Computed values

PBEsol gives Cr2SrC2 (I4/mmm) ((001)-plane biaxial strain: -0.5%) a net magnetization of 0.00 μ_B/atom.

r2SCAN+D3(BJ) gives CdCaAsH (P6_3mc) a calculated smallest direct gap of 1.704 eV.

optB88-vdW gives Fe2NiGa (F-43m) (on the lattice of Fe2NiSi) a net magnetization of 1.17 μ_B/atom. In the lab, unstrained Fe2NiGa (inverse Heusler, Hg2CuTi type, F-43m) shows a saturation moment per atom of 1.222 μB (SQUID magnetometry).

HSE06 gives ZnCd3Se4 (P-43m) a calculated E_gap of 1.70 eV.